SevenNet-l3i5 (machine-learned potential) gives AlInGa2O6 (space group Cm) (remark: without LO-TO splitting) a highest Γ-point phonon frequency of 730 cm⁻¹.
PBE predicts that lithium aluminate (space group P3m1) has a static εr of 7.8.
PBE gives In2GeSiO7 (space group Cm) ((100)-plane biaxial strain: +0.75%) a lattice parameter a of 6.673 angstrom, a cell parameter along the b axis of 8.925 angstrom, a c-axis length of 4.925 angstrom, a density of 5.136 g cm⁻³, a mean nearest-neighbor separation of 1.778 angstrom and a shortest In nearest-neighbour distance of 2.121 angstrom.
PBEsol gives MgZnSe2 (space group R3m) a static εr of 8.8.
PBEsol predicts that CdHgSe2 (space group R3m) has an energy difference ΔE with respect to the P4/mmm phase of -95.56 meV atom⁻¹.
r²SCAN predicts that potassium iodide (space group Fm-3m) has an electron effective mass m* of 0.34 m_e. Measurements on it find an electron mass of 0.398 m_e (NaCl structure, band mass, not polaron mass).
PBEsol predicts that BN (space group Fmm2) has a hole effective mass mh* harmonically averaged over directions of 0.918 m_e.
HSE06+D3(BJ) gives La2MoN2O2 (space group P-6m2) (under an applied pressure of 10 GPa) a calculated E_gap of 0.00 eV.
PBE predicts that ScTi3N4 (space group Pm-3m) (cell parameters taken from ScIn3N4) has a near-Fermi-level density of states (DOS, window half-width ≈ 0.2 eV) of 0.563 states/eV per atom.
PET-OMat-S (machine-learned potential) gives cadmium germanium nitride (space group P3m1) a Hill shear modulus of 46.40 GPa, a Young's modulus E in the Hill approximation of 122.5 GPa, a C11 of 156.9 GPa, a C12 of 73.68 GPa, a C13 of 78.86 GPa and a C33 of 276.9 GPa.
PBEsol predicts that Ga5Al3P4As4 (space group R3m) (+2% biaxial strain in the (10-10) plane, other dimensions held) has a mean nearest-neighbor separation of 2.421 angstrom, a shortest As nearest-neighbour distance of 2.443 angstrom and a distance from As to its farthest first-shell neighbor of 2.500 angstrom.
PBE gives copper cobalt tin sulfide (space group C2) a density of 4.557 g cm⁻³, a mean nearest-neighbor separation of 2.302 angstrom, a lattice parameter a of 7.632 angstrom, a cell parameter along the b axis of 10.83 angstrom, a c-axis length of 5.391 angstrom and a conventional unit-cell parameter β of 134.9 deg. When Cu2CoSnS4 (tetragonal, I-42m) is measured, the density is 4.577 g/cm³ (calculated from lattice parameters, X-ray).
r2SCAN+SOC gives AlB2-type thorium disilicide a ΔEf of -0.63 eV/atom. As measured, it has a formation enthalpy of -174.1 kJ/mol (hexagonal, 298 K).
PBEsol predicts that γ-stannous fluoride (space group P4_12_12) ((001) in-plane biaxial strain of +2%, no out-of-plane cell relaxation) has a static εr of 16.7.
LDA gives Mg3ScAg4 (space group P4/mmm) (P4/mmm order with 33% unlike pairs) a volume per atom of 17.4 Å³/atom.
MACE-MPA-0 (machine-learned potential) predicts that TaNbC2 (space group P4/mmm) has a C44 of 165.3 GPa, a Hill-averaged Poisson ratio of 0.268, a longitudinal sound velocity vl (polycrystalline) of 7.577 km/s, a speed of sound (shear waves, polycrystal) of 4.268 km/s and a Debye temperature from elastic constants of 629.7 K.
PBEsol gives CuPt-ordered InGaSb2 a volume per atom of 31.6 Å³/atom.
HSE06@PBE predicts that GaAl3As3Sb (space group Cm) (applied [001]–[010] shear of +1.5%) has a calculated E_gap of 1.50 eV.
PBE+D3(BJ) predicts that NbVS2Se2 (space group P3m1) (under an applied pressure of 1.5 GPa) has a lattice parameter a of 3.282 angstrom, a c-axis length of 11.83 angstrom, a density of 5.506 g cm⁻³ and a mean nearest-neighbor separation of 2.443 angstrom.
PBE+D3 predicts that In2GaAlO6 (space group P-6m2) has a calculated E_gap of 1.78 eV.
LDA gives an isolated sheet of antimony trisulfide (uniaxial ε = +2.4% along the shortest lattice translation) an ionization potential of 5.81 eV.
PBE predicts that CoNiCu (space group Fmm2) has a lattice parameter a of 2.609 angstrom, a cell parameter along the b axis of 4.148 angstrom, a c-axis length of 12.61 angstrom, a density of 8.820 g cm⁻³ and a mean nearest-neighbor separation of 2.426 angstrom.
PET-MAD-S 1.6 (machine-learned potential) predicts that Hf2Nb2CN3 (space group R-3m) has a Hill shear modulus of 132.1 GPa, a Young's modulus E in the Hill approximation of 334.6 GPa, a C11 of 402.4 GPa, a C12 of 140.0 GPa, a C13 of 168.7 GPa and a C33 of 391.0 GPa.
PBE+U gives Cr3Co2ZnO8 (space group R-3m) a net magnetic moment μ of 0.14 μB/atom.
GFN1-xTB (tight binding) predicts that anatase TiO2 (space group I41/amd) (-0.5% biaxial strain in the (110) plane) (remark: doubtful) has a hole effective mass mh* harmonically averaged over directions of 1.193 m_e. Experimentally, unstrained TiO2 (anatase, I41/amd) has a hole mass of 0.8 m_e (298 K).
LDA gives silica (space group P3_121) ((0001)-plane biaxial strain: +1.2%) (remark: without LO-TO splitting) a highest Γ-point phonon frequency of 1148 cm⁻¹. Experimentally, unstrained SiO2 (P3221) has a highest zone-centre phonon of 1157 cm⁻¹ (1.5 K, infrared reflectivity fit).
GW (G0W0 from PBEsol) predicts that CdZnSSe (space group Pmm2) (+1.6% uniaxial strain along [001]) has a calculated E_gap of 1.50 eV. As measured, Cd0.5Zn0.5S0.5Se0.5 (wurtzite, P63mc) has a band gap of 2.43 eV (film, 300 K, optical transmission).
PBE gives Ba2HfZrO6 (space group Fm-3m) an electron effective mass m* of 0.46 m_e.
LDA predicts that SrYIr4C4 (space group F222) has a near-Fermi-level density of states (DOS, window half-width ≈ 0.2 eV) of 0.447 states/eV per atom.
PBEsol gives CuAu-type NaBi (under an applied pressure of 1.5 GPa) a relative change in volume ΔV/V0 of -4.244 %.
rev-vdW-DF2 predicts that rock-salt tantalum carbide has a volume per atom of 11.1 Å³/atom. Experiment gives it a volume of 11.04 Å³/atom (diffraction).
MEAM (force field) predicts that titanium nitride ([001] axis strained uniaxially by +0.5%) (remark: without LO-TO splitting) has a highest Γ-point phonon frequency of 464 cm⁻¹.